At the r2SCAN+rVV10 level, monoclinic Y₆AsTe₂Se₃ in C2/m shows a C46 of 23.9 GPa.

At the r²SCAN level, Cu3O3F in P-1 shows a C24 of -6.2 GPa, a C25 of -2.2 GPa, a C26 of 27.7 GPa, a C34 of -14.2 GPa, a C35 of 11.5 GPa and a C36 of 4.2 GPa.

According to r²SCAN, trigonal MgZrAu₂Zn₂ in P-3m1 has a C11 of 201 GPa, a C12 of 103 GPa, a C13 of 52.0 GPa, a C33 of 130 GPa, a C44 of 28.5 GPa and a C14 of 1.4 GPa.

According to r2SCAN+rVV10, triclinic Ni₂P₂Se₃S₃ in P1 has a C44 of 8.9 GPa, a C55 of 7.5 GPa, a C66 of 54.2 GPa, a C14 of 0.0 GPa, a C15 of -2.7 GPa and a C16 of 1.3 GPa.

At the r²SCAN level, orthorhombic Sc₂NiPtGa₄ in Amm2 shows a C44 of 47.6 GPa, a C55 of 78.2 GPa and a C66 of 99.2 GPa.

At the r²SCAN level, monoclinic Sr₂CaAl₂P₄ in C2/m shows a C44 of 22.4 GPa, a C55 of 20.7 GPa, a C66 of 36.4 GPa, a C15 of 3.5 GPa, a C25 of -2.4 GPa and a C35 of 7.1 GPa.

According to r²SCAN, orthorhombic caesium perrhenate in Pnma has a C44 of 6.3 GPa, a C55 of 9.4 GPa and a C66 of 7.3 GPa.

At the r²SCAN level, tetragonal Co₃Ga₂Al in P4/mmm shows a C11 of 255 GPa, a C12 of 150 GPa, a C13 of 135 GPa, a C33 of 325 GPa, a C44 of 133 GPa and a C66 of 144 GPa.

According to r²SCAN, tetragonal ZrTiZnIn in P4mm has a C11 of 157 GPa, a C12 of 67.1 GPa, a C13 of 82.4 GPa, a C33 of 149 GPa, a C44 of 83.8 GPa and a C66 of 45.6 GPa.

When CuFeO2 (R-3m) is measured, the C12 is 110 GPa (100 K, ultrasonic sound velocity). At the r2SCAN+U level, delafossite copper(I) ferrite in R-3m shows a C11 of 221 GPa, a C12 of 82.8 GPa, a C13 of 120 GPa, a C33 of 465 GPa, a C44 of 25.1 GPa and a C14 of -0.4 GPa.

At the r²SCAN level, V3Te in Pm-3n shows a C11 of 364 GPa, a C12 of 104 GPa and a C44 of 93.6 GPa.

At the r²SCAN level, Bi4V2O11 in P1 shows a C24 of -1.3 GPa, a C25 of -7.8 GPa, a C26 of 0.0 GPa, a C34 of 6.9 GPa, a C35 of -2.4 GPa and a C36 of -7.8 GPa.